Simulation summary

magnesium telluride (MgTe) (R$\bar{3}$m) by r2SCAN+rVV10 => atomic volume 26.0 Å3/atom; vs lab value: MgTe (P63mc): volume = 32.42 Å³/atom (diffraction)
Sr$_4$PtAs$_2$ (strontium platinum arsenide) (I$\bar{4}$2d) by DFT-r2SCAN => formation enthalpy -1.20 eV/atom
c-boron nitride by r2SCAN with independent particles and HSE06's gap => Abbe no. 95.0, difference in optical absorption threshold between polarizations 0.00 eV, independent-particle electronic dielectric constant 4.18, photovoltaic efficiency limit for an absorber thickness of 500 nm 0.0 %, absorption coefficient at 589 nm 0.00 per μm; vs lab value: electronic permittivity = 4.5 (zincblende)
BaMgZnSb$_2$ (barium magnesium zinc antimonide) (P3m1) by DFT-r2SCAN => ρ 5.08 g cm⁻³, decomposition energy (negative if stable) 30 meV per atom, cohesive energy (E$_{coh}$) 2.84 eV/atom
GeMgSe$_2$ (R$\bar{3}$m) by DFT-r2SCAN => atomic volume 21.8 Å3/atom
Hf$_2$Nb$_9$Tc intermetallic (Pmma), (0 0 1) face by DFT-r2SCAN => specific surface energy 1.99 J/m2
Au$_4$Cd$_3$Zn intermetallic (P4/mmm) by DFT-r2SCAN => transport spin polarization (negative if minority spins dominate) 0.00 %, minimum plasma frequency over all directions 7.72 eV, free-carrier plasma frequency along the direction where it is highest 8.65 eV, resistivity–mean free path product 10.3 10⁻¹⁶ Ω m², (ρλ)_min (best transport axis) 9.5 10⁻¹⁶ Ω m², product of bulk resistivity and mean free path along the least favourable axis 12.0 10⁻¹⁶ Ω m²
chalcopyrite silver gallium telluride, temperature: 600, bands: hse06, carriers: holes, doping: 19 by AMSET without the carriers' screening of phonons (r2SCAN's bands fitted to HSE06's, with spin-orbit coupling) => p-type carrier mobility at 600 K computed with AMSET 66 cm² V⁻¹ s⁻¹, hole mobility μ$_h$ at 600 K along the second-highest-mobility axis (AMSET) 61 cm² V⁻¹ s⁻¹, POP share of the total hole scattering rate at 600 K (pure crystal) 91 %, inverse hole lifetime due to polar phonons in the impurity-free crystal at 600 K 52.4 per ps, AMSET-calculated mobility at 600 K for a hole concentration of 10¹⁹ cm⁻³ 48 cm² V⁻¹ s⁻¹, p-type conductivity at p = 10¹⁹ cm⁻³ and 600 K (AMSET) 77 S/cm
Cu$_3$Sn$_4$ intermetallic (R$\bar{3}$m) by DFT-r2SCAN => atomic volume 20.1 Å3/atom
Mg$_{14}$N$_9$O$_{12}$Ti$_7$ (P$\bar{3}$m1) by DFT-PBEsol => formation enthalpy -2.32 eV/atom
CaGe$_4$Sn$_3$Te$_8$ (Cm) by r2SCAN+rVV10 => net magnetic moment μ 0.00 Bohr magnetons per atom
LiNbCoGa intermetallic (F$\bar{4}$3m) by DFT-r2SCAN => ρ 7.45 g cm⁻³, decomposition energy (negative if stable) -1 meV per atom, cohesive energy (E$_{coh}$) 4.20 eV/atom